Simulation summary

Within GGA-PBE, TaRuCoAl (space group P4mm) (remark: doubtful) is found to have a c-axis Drude plasma frequency of 1.902 eV and a ρλ figure of merit for c-axis transport of 51.03 10⁻¹⁶ Ω m².
Ga5AlN6 (space group P3m1) (ε_biax = +2.4% in the (0001) plane) was studied in revPBE, where its calculated min. direct gap equals 2.002 eV.
When unstrained FePt (P4/mmm) is measured, the net moment is 1.7 μB/atom. L10 FePt (space group P4/mmm) (+1.5% biaxial strain in the (001) plane, other dimensions held) was studied in GGA-PBEsol, where its net spin moment equals 1.6 Bohr magnetons per atom.
Within revPBE+D3, GaSBr (space group Pmmn) (-3.6% uniaxial strain along [010], other dimensions held) is found to have a strain energy per atom of 8.672 meV per atom and an axial stress under uniaxial loading (tensile positive) of -3.394 GPa.
Within MACE-MPA-0 (machine-learned potential), Mg2SnTiO6 (space group Pmm2) is found to have an average volume per atom of 14 Å³ per atom.
In the lab, LaZn (Pm-3m) shows a volume of 26.37 Å³/atom (diffraction). B2 LaZn was studied in GGA-PBEsol, where its average volume per atom equals 25 Å³ per atom.
vacancy-ordered double perovskite cesium tellurium iodide was studied in MACE-MPA-0+D3(BJ) (machine-learned potential), where its Hill-averaged shear modulus GH equals 6.03 GPa, its VRH Young's modulus equals 15.65 GPa, its C11 equals 18.02 GPa, its C12 equals 10.38 GPa, its C44 equals 8.19 GPa and its Poisson's ratio νH in the Hill approximation equals 0.298.
PbGeO2 (space group P4mm) was studied in rev-vdW-DF2, where its compression modulus equals 42 GPa.
Ti2NbGe6 (space group C222) (-2% biaxial strain in the (010) plane) was studied in GGA-PBE, where its average volume per atom equals 16 Å³ per atom.
Within GGA-PBE, CoPt2NiAl4 (space group Pm) is found to have a calculated band gap of 0.0 eV.
LiLaMo2O8 (space group I-4) was studied in GGA-PBE, where its average volume per atom equals 14 Å³ per atom.
PbSrHfSnO6 (space group P4/mmm) was studied in GGA-PBEsol, where its calculated band gap equals 2.1 eV.